[Boltzmann equation in PET-MAD, on a structure that the potential relaxed and DFT didn't] SbSiTe3 (R-3), temperature: 300: direction-averaged lattice thermal conductivity at 300 K from the phonon BTE with a machine-learning interatomic potential = 2.72 W m⁻¹ K⁻¹, κ_L along the highest-κ_L direction (BTE, MLIP, 300 K) = 3.69 W m⁻¹ K⁻¹, lattice thermal conductivity along the least conductive direction at 300 K (BTE, machine-learned potential) = 0.79 W m⁻¹ K⁻¹, MLIP-based Boltzmann-transport lattice thermal conductivity anisotropy (highest/lowest direction) at 300 K = 4.69, direction-averaged LTC in the isotopically pure limit at 300 K (MLP-based phonon BTE) = 2.75 W m⁻¹ K⁻¹, phonon ⟨Γ/ω⟩ at 300 K (MLIP, BTE) = 1.30 %; vs experiment: thermal conductivity 1 W/(m K) (polycrystal, 310 K, less the electrons' part)